First-principles data

compound, space group, method, result, experiment
Cd1 K2 O2, "Pbcn, No. 60", r2SCAN, average volume per atom 19.1 Å^3/atom, volume = 19.20 Å³/atom (diffraction)
Cu4 Si4 Zr3, "Immm, No. 71", PBEsol, mass density 6.62 g cm⁻³; DOS at the Fermi level 0.47 per eV per atom, -
F6 Rb1 Sc1 Zn1, "F-43m, No. 216", r2SCAN, computed E_gap 6.94 eV, -
B1 Ge1 O5 Tl1, "C2/c, No. 15", r2SCAN, heat of formation -1.69 eV per atom, -
Cd1 O4 Sb2, "C2/m, No. 12", r2SCAN+D4, net magnetic moment μ 0.00 μB/atom, -
Ba1 Hf1 O9 Si3, "P-6c2, No. 188", r2SCAN, average volume per atom 14.2 Å^3/atom, volume = 14.20 Å³/atom (diffraction)
Cs2Ba2Te3, I213, r2SCAN, mass density 4.90 g cm⁻³; E_compound − E_competing phases 72 meV per atom; cohesive energy per atom 3.42 eV per atom, -
Ba2 In1 Rh3, "R-3m, No. 166", r2SCAN, heat of formation -0.34 eV per atom, -